- IrCsS2 (#166): r2SCAN meta-GGA cell volume per atom 22.4 Å3/atom
- rhombohedral AgKN$_2$S$_6$ (R3m, no. 160): PET-OMat-S (machine-learned potential) cell volume per atom 23.0 Å3/atom
- Cu3BiS4 (I-42m): r2SCAN meta-GGA cell volume per atom 20.2 Å3/atom
- trigonal Mo$_2$Ti$_2$Se$_5$Te$_3$ (P3m1, no. 156), +2% (0001) biaxial strain: rVV10 cell volume per atom 24.7 Å3/atom
- NiAu (P4/nmm), at 6 GPa: PET-OMat-S (machine-learned potential) cell volume per atom 13.8 Å3/atom
- tetragonal InCu$_2$Sc$_3$ (P4/mmm, no. 123): r2SCAN meta-GGA cell volume per atom 18.7 Å3/atom
- orthorhombic In$_3$GaAs$_2$Bi$_2$ (Pmm2, no. 25): r2SCAN meta-GGA cell volume per atom 31.7 Å3/atom
- triclinic Cd$_2$Mg$_4$TeSe$_5$ (P1, no. 1): SevenNet-0 (machine-learned potential) cell volume per atom 28.9 Å3/atom
- tetragonal AgZnY$_6$ (I4/mmm, no. 139): r²SCAN+SOC cell volume per atom 28.5 Å3/atom
- chalcopyrite ZnGeSb$_2$: GGA-PBEsol cell volume per atom 28.1 Å3/atom
- orthorhombic NiGe (Pnma): GGA-PBEsol cell volume per atom 13.1 Å3/atom; vs observed: volume 13.40 Å³/atom (diffraction)
- Y3Sc3RhSi2 (P-62m): r2SCAN meta-GGA cell volume per atom 22.6 Å3/atom
- θ-aluminum oxide (C2/m, no. 12), +2% (001) biaxial strain: GGA-PBEsol cell volume per atom 9.7 Å3/atom; vs observed: unstrained Al2O3 (C2/m): volume 9.37 Å³/atom (diffraction)
- rhombohedral AlGa$_4$P$_3$As$_2$ (R3m, no. 160), -1.5% (10$\bar{1}$0) biaxial strain: GFN1-xTB (tight binding) cell volume per atom 22.2 Å3/atom
- tetragonal Sc$_2$CuLiTe$_4$ (I$\bar{4}$2m, no. 121): GGA-PBEsol cell volume per atom 31.0 Å3/atom
- orthorhombic tantalum monoboride (Cmcm, no. 63): DFT-LDA cell volume per atom 11.0 Å3/atom; vs observed: volume 11.21 Å³/atom (diffraction)